sodium calcium fluoride (NaCaF3) (Cmcm), nonmagnetic calculation
functional: r2SCAN+rVV10
computed Eg^dir: 7.42 eV

L12 TiPt3 (Pm-3m)
functional: r²SCAN
V/N: 15 Å³/atom
experiment: volume 14.80 Å³/atom (diffraction)

SrGe2B2O8 (Pnma)
functional: r²SCAN
net spin moment: 0.0 μB/atom

ThAl2 (P6/mmm)
functional: r2SCAN, for the best-conducting or the mean polarisation
lowest plasmon energy for the most conductive or the average polarisation: 13.90 eV

TiNbSbO6 (P-1)
functional: r²SCAN
V/N: 12 Å³/atom

Ca3YBC5 (Pm)
functional: r²SCAN
ΔHf: -0.3 eV atom⁻¹

gadolinium nickel cobalt oxide (Gd2NiCoO6) (R-3)
functional: r2SCAN+U
remark: the magnetic order is undecided
maximum on-site magnetic moment: 6.86 Bohr magnetons
saturation magnetization: 1.84 T
energy by which FM order is favored over the best competing order: 1 meV per magnetic atom

NaSn2F5 (Ccce)
functional: r2SCAN+rVV10
net spin moment: 0.0 μB/atom

lutetium nickel silicide (LuNiSi3) (Cmmm)
functional: r²SCAN
net spin moment: 0.0 μB/atom

MgIn2Se4 (P-42m)
functional: r²SCAN
ε_inf: 5.95
min ω_opt(Γ): 56 1/cm
frequency of the highest optical mode at the Γ point (LO–TO splitting included): 305 1/cm

sodium strontium lanthanum bromide (NaSrLaBr6) (P3), temperature: 300
functional: Boltzmann equation in PET-MAD, on a structure that the potential relaxed and DFT didn't
relative coherence contribution to the lattice thermal conductivity at room temperature (BTE, machine-learned potential): 29 %
4-phonon scattering normalised by total scattering for heat-transporting modes at room temperature (phonon Boltzmann equation, MLFF): 9 %
Λ50 at room temperature (phonon BTE, MLIP): 5.8 nm

YAlSn (Cmcm)
functional: r²SCAN
ΔHf: -0.6 eV atom⁻¹

potassium thallium scandium chloride (KTl2ScCl6) (Fm-3m)
functional: r²SCAN
ρ: 3.79 g/cm3
cohesive energy (E_coh): 3.57 eV atom⁻¹

europium silver chloride (EuAgCl4) (I41/a)
functional: r2SCAN+rVV10
ΔHf: -1.8 eV atom⁻¹

NaCaHF2 (R-3m)
functional: r²SCAN
ΔHf: -2.6 eV atom⁻¹

TiSiSe4 (C2/m)
functional: r2SCAN+rVV10
remark: without LO-TO splitting
highest Γ-point phonon frequency: 453 1/cm

As4S (Pmma)
functional: r2SCAN+rVV10
ρ: 4.24 g/cm3
E_hull (compound itself excluded from the hull): 61 meV/atom
cohesive energy (E_coh): 3.07 eV atom⁻¹
experiment: As4S (duranusite, Pmna): density 4.5 g/cm³ (calculated from cell, X-ray)

rubidium actinium sulfide (RbAcS2) (R-3m)
functional: the Bethe-Salpeter equation (on r2SCAN's bands)
lowest singlet exciton binding energy from the Bethe–Salpeter equation: 0.495 eV
first bright exciton energy above S1: 67 meV
splitting between the lowest singlet and the first non-dark singlet: 2 meV
total oscillator strength of the lowest bright exciton: 3.40 per nm³
oscillator strength f of the lowest-energy bright exciton, maximized over light polarization: 5.1 per nm³
ΔEST: 152.3 meV

magnesium platinum oxide (MgPt3O6) (Cmmm)
functional: HSE06
ΔHf: -1.0 eV atom⁻¹

AlTi4N3H2 (R-3m)
functional: a learned potential, on a structure that the potential relaxed and DFT didn't
equilibrium volume V0 from ML force field relaxation only (no DFT relaxation): 9.51 Å³/atom
ΔEf with both energy and relaxation from an ML potential instead of DFT: -1.151 eV atom⁻¹
MLIP energy above competing phases (MLIP-relaxed structure, no DFT relaxation): 126 meV/atom

Hg2Ge2O5 (C2)
functional: HSE06
static dielectric constant: 7

RhAsTe (P213)
functional: r2SCAN+rVV10
mean effective mass m* of the heavier charge carrier: 1.42 m_e

strontium iridium nitride (Sr3IrN3) (P63/m)
functional: r²SCAN
maximum on-site magnetic moment: 0.17 Bohr magnetons
saturation magnetization: 0.08 T
spin polarization ratio at the Fermi energy (absolute value): 67 %
energy by which FM order is favored over the best competing order: 9 meV per magnetic atom

Cu3TaTe2S2 (Cmm2)
functional: r²SCAN
ρ: 6.09 g/cm3
E_hull (compound itself excluded from the hull): 1 meV/atom
cohesive energy (E_coh): 4.28 eV atom⁻¹